First-principles data

PBEsol predicts that wurtzite ZnTe (uniaxially strained by -3% along [0001], zero transverse strain) has an elastic strain energy of 9.687 meV/atom.
PBEsol gives SnS (space group Pnma) a lattice parameter along the a axis of 11.14 Å, a b-axis lattice constant of 3.988 Å, a lattice constant c of 4.228 Å, a density of 5.332 g/cc, a nearest-neighbor distance averaged over all atoms of 2.626 Å and a minimum pair distance r_min around Sn sites of 2.626 Å. Experimentally, it has a = 11.19, b = 3.98, c = 4.33 Å (295 K, synchrotron powder XRD, on the paper's own axes) and a density of 5.08 g/cm³ (orthorhombic).
r2SCAN predicts that Hf2SiC3 (space group Cm) has an electronic density of states near the Fermi level (within about 0.2 eV) of 0.304 states/eV per atom.
MACE-MPA-0 (machine-learned potential) predicts that ordered Al0.75Ga0.25As (space group P-43m) (-0.75% (111) biaxial strain) has an elastic strain energy of 1.339 meV/atom and a mean in-plane stress (negative in compression) of -1.228 GPa.
r2SCAN gives SiSeI2 (space group C2/m) an electronic density of states near the Fermi level (within about 0.2 eV) of 0.400 states/eV per atom.
HSE06@PBE gives In3P2As (space group I-4m2) a computed band gap E_g of 1.09 eV.
LDA predicts that L10 AuCu (space group P4/mmm) (-1% (001) biaxial strain) has a softest optical mode frequency at q = 0 (negative if unstable) of 143.2 cm-1.
optB88-vdW predicts that SnPt2Te6 (space group P-3m1) has an electronic density of states near the Fermi level (within about 0.2 eV) of 0.476 states/eV per atom.